DFT (PBE) run on delafossite CuInO2 (R-3m), +2.25% biaxial strain in the (0001) plane finished: volume = 14.7 Å³/atom; vs experimental value: unstrained CuInO2 (R-3m): volume = 13.60 Å³/atom (diffraction)
DFT (PBEsol) run on PdNiSi2 (Pmn21, orthorhombic), -1.2% uniaxial strain along [010] finished: longest distance from Si to its first shell of neighbours = 2.687 Å, mean transverse strain = 0.389 %
DFT (PBEsol) run on As3Se2S (P-3m1, trigonal), at 15 GPa finished: volume = 17.0 Å³/atom
r2SCAN meta-GGA run on Cu2SeTe (P-6m2) finished: volume = 18.8 Å³/atom
DFT (PBE) run on AgGeN (P63mc, hexagonal) finished: density = 7.351 g/cm³, mean distance to the nearest neighbour = 2.251 Å, lattice constant a = 3.028 Å, lattice constant c = 11.07 Å, mean distance from the Ge site to its 3 nearest neighbours = 1.939 Å
DFT (PBEsol) run on FePdCo2 (I4/mmm, tetragonal) finished: net magnetic moment = 1.63 μB/atom
DFT (PBEsol) run on Ti4AlC2As (P-6m2), +1% uniaxial strain along [1-100] finished: density of states within about 0.2 eV of the Fermi level = 0.527 states/eV per atom, energy relative to the unstrained cell = 0.860 meV/atom, uniaxial stress, positive in tension = 1.755 GPa
MACE-MPA-0 (machine-learned potential) run on Ti3Ta3Al2C4 (P3m1, trigonal) finished: bulk modulus = 208 GPa
r2SCAN meta-GGA run on CaHgCl3 (R3c, rhombohedral) finished: calculated band gap = 0.00 eV
DFT (PBEsol) run on iron(II) orthogermanate (Fd-3m, cubic) finished: net magnetic moment = 1.14 μB/atom
revPBE run on NiCu (Pm-3m, cubic) finished: mean Fermi velocity = 2.172 10⁵ m/s, largest spin moment on one atom = 0.195 μB
DFT (PBE) run on Ga2SbAsSe3Te3, two-dimensional crystal (remark: doubtful) finished: electron affinity = 5.10 eV
DFT (PBE) run on Pd2Si (P63/mmc), at 3 GPa finished: volume = 14.2 Å³/atom; vs experimental value: Pd2Si (P-62m) at ambient pressure: volume = 13.94 Å³/atom (diffraction)
PET-OMat-S+D3(BJ) (machine-learned potential) run on Cs2Cd3N2Se (P6/mmm) finished: elastic constant C11 = 48.47 GPa, elastic constant C12 = 72.49 GPa, elastic constant C13 = 5.00 GPa, elastic constant C33 = 27.95 GPa, elastic constant C44 = -10.95 GPa
DFT-LDA run on TaNb5Bi6 (Cm, monoclinic) finished: volume = 22.0 Å³/atom
DFT (PBE) run on LiNbMoO6 (R3, rhombohedral) finished: shear modulus (Hill average) = 23.31 GPa, Young's modulus (Hill average) = 62.12 GPa, elastic constant C11 = 113.0 GPa, elastic constant C12 = 21.12 GPa, elastic constant C13 = 32.73 GPa
PET-MAD-S 1.6 (machine-learned potential) run on TlAlAs2 (P4/mmm, tetragonal), at 1.5 GPa finished: lowest optical phonon at the zone centre (negative if imaginary) = 36.86 cm⁻¹
DFT (PBEsol) run on Ag2Mg2CO (R3m) finished: density = 5.791 g/cm³, mean distance to the nearest neighbour = 2.265 Å, lattice constant a = 3.945 Å, lattice constant c = 18.66 Å, mean distance from the Ag site to its first shell of neighbours = 2.556 Å
DFT (PBE) run on thallous chloride (Fm-3m, cubic) finished: volume = 34.7 Å³/atom; vs experimental value: TlCl (Pm-3m): volume = 29.68 Å³/atom (diffraction)
HSE06@PBE run on indium monoiodide, two-dimensional crystal finished: ionization energy = 5.28 eV
revPBE run on CoAu4 (P-1) (remark: doubtful: it includes the strain energy of another functional's geometry) finished: formation energy = 0.23 eV/atom
PET-OMat-S (machine-learned potential) run on Al7PAs6 (Imm2), -1% biaxial strain in the (001) plane finished: energy relative to the unstrained cell = 1.595 meV/atom, mean in-plane stress, positive in tension = -1.118 GPa
DFT-LDA run on Pb2RuNbO6 (I4/m, tetragonal) finished: density of states within about 0.4 eV of the Fermi level = 0.334 states/eV per atom, spin polarisation near the Fermi level = -41.35 %, largest spin moment on one atom = 0.517 μB
DFT (PBE) run on MnP-type iron(III) phosphide finished: longest distance from P to its first shell of neighbours = 2.609 Å